Pb2LaNbO6 in C2/m by MACE-MPA-0 (machine-learned potential) -> volume per atom 15.9 Å3/atom
NbZrTi2Si4 in Pmmm, +0.8% uniaxial strain along [001] by DFT-PBEsol -> volume per atom 15.4 Å3/atom
Pb3ZrTi2O9 in Pm, (010) plane strained biaxially by +0.8% by DFT-PBE -> volume per atom 14.5 Å3/atom
CsRbSnI6 in F-43m, (111) plane strained biaxially by +0.75% by DFT-PBEsol -> volume per atom 42.7 Å3/atom
rutile FeF2 in P42/mnm, -1% uniaxial strain along [100] by DFT-PBE -> volume per atom 12.4 Å3/atom; vs experiment: unstrained FeF2 (P42/mnm): volume = 12.17 Å³/atom (diffraction)
VTa2NbC4 in Pmm2, uniaxially strained by -0.75% along [100] by DFT-PBEsol -> volume per atom 10.5 Å3/atom
TaGeSi in P3_212 by DFT-PBEsol -> volume per atom 15.1 Å3/atom
TiTaNbCo9 in P4mm, (100) plane strained biaxially by -1.6% by DFT-PBE -> volume per atom 11.6 Å3/atom
PbSnSSe in R3m, (0001) plane strained biaxially by +1% by PET-MAD-S 1.6 (machine-learned potential) -> volume per atom 27.3 Å3/atom
Fe2Ni5 in R-3m, (11-20) plane strained biaxially by +1.5% by DFT-PBEsol -> volume per atom 10.8 Å3/atom
Hg2AsI in R3m, +1.6% biaxial strain in the (0001) plane by PET-MAD-S 1.6 (machine-learned potential) -> volume per atom 35.1 Å3/atom
Ni6HgSn in R-3m by SevenNet-l3i5 (machine-learned potential) -> volume per atom 13.0 Å3/atom